Simulation summary

scheelite-type MoSrO$_4$
functional: DFT-PBE
length of lattice vector a: 5.463 angstrom
lattice parameter c: 12.19 angstrom
calculated density: 4.518 g/cm^3
average distance from each atom to its closest neighbor: 1.923 angstrom
closest atom–atom distance: 1.784 angstrom
expt.: a = 5.36, c = 11.94 Å (scheelite), density 4.662 g/cm³ (scheelite)

CdZnS2 (P3m1)
functional: DFT-PBE
length of lattice vector a: 4.011 angstrom
lattice parameter c: 6.635 angstrom

Al$_9$NbTa$_2$ (No. 69), vanadium-for-tantalum substitution, 1 out of 6
functional: DFT-PBE
length of lattice vector a: 5.440 angstrom
b lattice parameter: 8.566 angstrom
lattice parameter c: 16.32 angstrom
average nearest-neighbor distance at the 12-coordinate dopant site: 2.800 angstrom
atomic volume change ΔΩ/Ω$_0$: -0.751 %

MgRh2O4 (I41/amd)
functional: DFT-r2SCAN
length of lattice vector a: 6.046 angstrom
lattice parameter c: 8.554 angstrom

GaInSeTe (No. 156)
functional: PBE+D3(BJ)
length of lattice vector a: 4.049 angstrom
lattice parameter c: 16.71 angstrom
calculated density: 5.474 g/cm^3
average distance from each atom to its closest neighbor: 2.642 angstrom
average layer spacing d$_{avg}$: 8.357 angstrom

TaSeTe (No. 160), bismuth-for-selenium substitution ($\mathrm{Bi_{Se}}$), x_Bi = 8.33%
functional: PBE+D3(BJ)
length of lattice vector a: 3.557 angstrom
lattice parameter c: 19.61 angstrom
average nearest-neighbor distance at the 3-coordinate dopant site: 2.927 angstrom
atomic volume change ΔΩ/Ω$_0$: 2.244 %

TiSi$_5$C$_6$ (No. 156)
functional: DFT-PBEsol
length of lattice vector a: 3.108 angstrom
lattice parameter c: 15.43 angstrom

kotulskite (PdTe) (P63/mmc)
functional: DFT-PBEsol
length of lattice vector a: 4.158 angstrom
lattice parameter c: 5.614 angstrom
calculated density: 9.246 g/cm^3
average distance from each atom to its closest neighbor: 2.781 angstrom
average bond length from Te to its 6 closest atoms: 2.781 angstrom
expt.: a = 4.152, c = 5.671 Å (NiAs-type hexagonal, powder X-ray diffraction), density 9.18 g/cm³ (kotulskite, nickeline type)

MnRuO$_4$ (No. 65)
functional: DFT-PBE
remark: doubtful
length of lattice vector a: 6.353 angstrom
b lattice parameter: 6.436 angstrom
lattice parameter c: 2.968 angstrom
calculated density: 6.022 g/cm^3
average distance from each atom to its closest neighbor: 1.921 angstrom
closest atom–atom distance: 1.909 angstrom

Mg2AsH (P4/mmm), Se substituting for As, 1 in 8
functional: DFT-PBEsol
length of lattice vector a: 4.211 angstrom
lattice parameter c: 3.650 angstrom
average nearest-neighbor distance at the 8-coordinate dopant site: 2.855 angstrom
atomic volume change ΔΩ/Ω$_0$: 0.605 %

ordered W$_{0.5}$Mo$_{0.5}$S$_2$ (No. 8)
functional: PBE+D3(BJ)
length of lattice vector a: 12.16 angstrom
b lattice parameter: 3.155 angstrom
lattice parameter c: 5.466 angstrom
calculated density: 6.537 g/cm^3
average distance from each atom to its closest neighbor: 2.401 angstrom
lattice parameter β (conventional cell): 98.62 degrees

half-Heusler BiNiLu, gold-for-nickel substitution ($\mathrm{Au_{Ni}}$), x_Au = 25%
functional: DFT-PBEsol
length of lattice vector a: 6.429 angstrom
average nearest-neighbor distance at the 8-coordinate dopant site: 2.861 angstrom
atomic volume change ΔΩ/Ω$_0$: 5.726 %

alpha-cristobalite SiO2 (P41212), Sb substituting for Si, 1 in 8
functional: DFT-PBEsol
length of lattice vector a: 5.062 angstrom
lattice parameter c: 7.370 angstrom
average nearest-neighbor distance at the 4-coordinate dopant site: 1.976 angstrom
atomic volume change ΔΩ/Ω$_0$: 5.176 %

BaSr2Ti3O9 (P-3m1)
functional: DFT-PBE
length of lattice vector a: 5.615 angstrom
lattice parameter c: 6.870 angstrom

hexagonal Ag$_2$O (No. 164), cadmium-for-silver substitution ($\mathrm{Cd_{Ag}}$), 1 out of 18
functional: DFT-r2SCAN
length of lattice vector a: 3.180 angstrom
lattice parameter c: 4.907 angstrom
average nearest-neighbor distance at the 3-coordinate dopant site: 2.238 angstrom
atomic volume change ΔΩ/Ω$_0$: 0.700 %

PbSn$_2$Si (No. 11)
functional: DFT-r2SCAN
length of lattice vector a: 7.863 angstrom
b lattice parameter: 4.468 angstrom
lattice parameter c: 7.874 angstrom
calculated density: 6.033 g/cm^3
average distance from each atom to its closest neighbor: 2.638 angstrom
lattice parameter β (conventional cell): 109.8 degrees

TiHfPb$_2$O$_6$ (No. 25), lanthanum-for-hafnium substitution ($\mathrm{La_{Hf}}$), 1 out of 4
functional: DFT-PBE
length of lattice vector a: 3.979 angstrom
b lattice parameter: 7.853 angstrom
lattice parameter c: 4.857 angstrom
average nearest-neighbor distance at the 6-coordinate dopant site: 2.470 angstrom
atomic volume change ΔΩ/Ω$_0$: 8.970 %

ordered Si$_{0.5}$Ge$_{0.5}$ (No. 44), +1.2% biaxial strain in the (110) plane
functional: DFT-PBEsol
length of lattice vector a: 3.913 angstrom
b lattice parameter: 3.963 angstrom
lattice parameter c: 5.604 angstrom

Y$_2$O$_2$Te (No. 139)
functional: DFT-PBE
length of lattice vector a: 3.937 angstrom
lattice parameter c: 12.51 angstrom
calculated density: 5.777 g/cm^3
average distance from each atom to its closest neighbor: 2.489 angstrom
average bond length from Te to its 22 closest atoms: 3.699 angstrom

Au$_3$AgCs$_4$O$_4$ (No. 42)
functional: DFT-r2SCAN
length of lattice vector a: 6.204 angstrom
b lattice parameter: 14.60 angstrom
lattice parameter c: 14.32 angstrom

ferroelectric TaLiO$_3$ (No. 161), mercury-for-lithium substitution ($\mathrm{Hg_{Li}}$), 1 out of 8
functional: DFT-PBE
length of lattice vector a: 5.314 angstrom
lattice parameter c: 13.96 angstrom
average nearest-neighbor distance at the 6-coordinate dopant site: 2.590 angstrom
atomic volume change ΔΩ/Ω$_0$: 4.926 %

Hf2TaC3 (I4/mmm)
functional: DFT-PBEsol
length of lattice vector a: 3.222 angstrom
lattice parameter c: 13.64 angstrom
calculated density: 13.46 g/cm^3
average distance from each atom to its closest neighbor: 2.248 angstrom
closest atom–atom distance: 2.227 angstrom

BiIn$_7$ (No. 187)
functional: DFT-PBEsol
length of lattice vector a: 6.648 angstrom
lattice parameter c: 5.545 angstrom

Td-IrTaTe$_4$
functional: PBE+D3(BJ)
length of lattice vector a: 3.764 angstrom
b lattice parameter: 12.45 angstrom
lattice parameter c: 12.94 angstrom
calculated density: 9.684 g/cm^3
average distance from each atom to its closest neighbor: 2.700 angstrom
average layer spacing d$_{avg}$: 6.468 angstrom
expt.: a = 3.77 Å (layered orthorhombic Pmn2_1, on the paper's own axes)

BiSbSe3 (R3m), Ge substituting for Sb, 1 in 7
functional: PBE+D3(BJ)
length of lattice vector a: 4.056 angstrom
lattice parameter c: 28.47 angstrom
average nearest-neighbor distance at the 6-coordinate dopant site: 2.814 angstrom
atomic volume change ΔΩ/Ω$_0$: -1.142 %

PtInAl (I-4m2), under +3.6% of biaxial strain in the (001) plane
functional: DFT-PBEsol
length of lattice vector a: 4.510 angstrom
lattice parameter c: 5.909 angstrom

Ni (Fm-3m), In substituting for Ni, 3.7% In
functional: DFT (LDA)
length of lattice vector a: 3.458 angstrom
average nearest-neighbor distance at the 12-coordinate dopant site: 2.500 angstrom
atomic volume change ΔΩ/Ω$_0$: 3.058 %

TiZr$_2$HfN$_4$ (No. 160)
functional: DFT-PBEsol
length of lattice vector a: 3.155 angstrom
lattice parameter c: 30.85 angstrom

AlGaInAs$_3$ (No. 1)
functional: DFT-PBE
length of lattice vector a: 4.165 angstrom
b lattice parameter: 7.220 angstrom
lattice parameter c: 11.01 angstrom

GeSi$_2$ (No. 8), arsenic-for-germanium substitution ($\mathrm{As_{Ge}}$) (site 4 of 4), 1 out of 12
functional: DFT-PBE
length of lattice vector a: 14.58 angstrom
b lattice parameter: 3.918 angstrom
lattice parameter c: 9.389 angstrom
average nearest-neighbor distance at the 4-coordinate dopant site: 2.460 angstrom
atomic volume change ΔΩ/Ω$_0$: 0.077 %

chalcopyrite In$_{0.5}$Ga$_{0.5}$P, tin-for-gallium substitution ($\mathrm{Sn_{Ga}}$), 1 out of 8
functional: DFT-PBEsol
length of lattice vector a: 5.726 angstrom
lattice parameter c: 11.26 angstrom
average nearest-neighbor distance at the 4-coordinate dopant site: 2.540 angstrom
atomic volume change ΔΩ/Ω$_0$: 2.262 %

GaAlB$_4$N$_6$ (No. 6)
functional: DFT-r2SCAN
length of lattice vector a: 4.781 angstrom
b lattice parameter: 2.765 angstrom
lattice parameter c: 6.831 angstrom